Calculated properties

Compound	Symmetry	System	Functional	Remark	Result	experiment
ordered GaP₀.₇₅As₀.₂₅	No. 121	Zn replacing Ga (Zn_Ga), 12.5% Zn doping	HSE06	-	calculated max. energy gap near E_F 1.799 eV; calculated gap between the highest occupied and lowest unoccupied levels 0.000 eV	GaP0.75As0.25 (alloy, F-43m): band gap 2.12 eV (300 K, indirect, single-crystal epitaxial film, optical measurement)
TiSi₃O₈	No. 143	neutral O-site vacancy (V_O) (site 1 of 4), 36-atom supercell	HSE06	-	calculated max. energy gap near E_F 5.472 eV; calculated gap between the highest occupied and lowest unoccupied levels 5.472 eV	-
K₃CuC₄N₄	No. 161	B replacing C (B_C) (2-fold site), sublattice concentration 1/8	HSE06	-	calculated max. energy gap near E_F 3.425 eV; calculated gap between the highest occupied and lowest unoccupied levels 2.010 eV; net spin magnetization integrated over the cell 1 μ_B; maximum site-projected spin moment 0.229 μ_B	-
clinopyroxene MgGeO₃	No. 15	B replacing Ge (B_Ge), sublattice concentration 1/8	HSE06	-	calculated max. energy gap near E_F 2.462 eV; calculated gap between the highest occupied and lowest unoccupied levels 2.462 eV; net spin magnetization integrated over the cell 1 μ_B; maximum site-projected spin moment 0.685 μ_B	undoped MgGeO3 (Pbca): optical gap 5.68 eV (polycrystal, 295 K, diffuse reflectance)
Be3HgZn2Te6	P3m1	-	r2SCAN	-	calculated max. energy gap near E_F 1.120 eV; calculated gap between the highest occupied and lowest unoccupied levels 1.120 eV	-
Pt₃Se₄Te₂	-	neutral Pt-site vacancy (V_Pt) (next to 3 Se and 3 Te) in a sheet, 27-atom supercell	HISS	-	calculated max. energy gap near E_F 0.530 eV; calculated gap between the highest occupied and lowest unoccupied levels 0.530 eV	-
BaSc₂O₄ (barium scandium oxide)	No. 141	Cl replacing O (Cl_O), sublattice concentration 1/16	HSE06	-	calculated max. energy gap near E_F 3.329 eV; calculated gap between the highest occupied and lowest unoccupied levels 1.048 eV; net spin magnetization integrated over the cell 1 μ_B; maximum site-projected spin moment 0.169 μ_B	-
Ag5PO4Se	P4/nmm	Si substituting for P, 1 in 4	r2SCAN+D3(BJ)-ATM	-	calculated max. energy gap near E_F 0.588 eV; calculated gap between the highest occupied and lowest unoccupied levels 0.000 eV	-
In₆AsSb₅	No. 5	Sn replacing As (Sn_As), sublattice concentration 1/4	HSE06	-	calculated max. energy gap near E_F 0.234 eV; calculated gap between the highest occupied and lowest unoccupied levels 0.000 eV	-
ordered Ge₀.₇₅Si₀.₂₅	No. 5	neutral Si-on-Ge antisite defect (Si_Ge) (site 5 of 5), 24-atom supercell	r2SCAN	-	calculated max. energy gap near E_F 0.940 eV; calculated gap between the highest occupied and lowest unoccupied levels 0.940 eV	-
SrAl4O7	C2/c	Se substituting for O (site 4 of 4), 1 in 14	HISS	-	calculated max. energy gap near E_F 5.336 eV; calculated gap between the highest occupied and lowest unoccupied levels 5.336 eV	SrAl4O7 (C2/c): optical gap 5.11 eV (powder, doped with 15% Dy3+, combustion synthesis, UV absorption)
α-Y₂NCl₃	-	O replacing Cl (O_Cl) (3-fold site), sublattice concentration 1/12	RS-DDH	doubtful	calculated max. energy gap near E_F 2.568 eV	-